DFT results

C16H2Br2F10N4 [P-1] (under 2 GPa) was studied in evGW0@r²SCAN, where its calculated smallest direct gap equals 4.465 eV. orthorhombic inverse perovskite Ca3SiO [Pnma] (under 3 GPa) was studied in evGW0@r²SCAN, where its calculated smallest direct gap equals 0.812 eV. In experiments on Ca3SiO (Pnma) at ambient pressure, the band gap is 0.87 eV (powder, diffuse reflectance). Within M06-HF, Cu2ZnSnS2Se2 [C2] is found to have a calculated smallest direct gap of 6.385 eV. Within HSE06+D3, C7H5NO5 [P-1] ((100) biaxial strain, ε_∥ = +1.6%, ε_⊥ = 0) is found to have a calculated smallest direct gap of 3.712 eV, a hole mass (harmonic mean over directions) of 3.467 m_e, an energy relative to the unstrained cell of 0.019 meV/atom and a mean in-plane stress, positive in tension of 0.546 GPa. Within HSE06+D3(BJ), Bi4Se7S [Cm] (uniaxial [010] strain of -1.6%) is found to have a calculated smallest direct gap of 1.328 eV. Within HSE06, AuSbS2 [Pnma] (under 3 GPa) is found to have a calculated smallest direct gap of 1.540 eV and a median energy of the optical transitions of 4.242 eV. Within HISS+SOC, B5P2Bi2Sb [R3m] ((11-20) plane strained biaxially by -3.6%) is found to have a calculated smallest direct gap of 0.997 eV. Within PBEsol, InGa4Al2As7 [R3m] (using the InGa4Al2P7 cell parameters) is found to have a calculated smallest direct gap of 0.864 eV.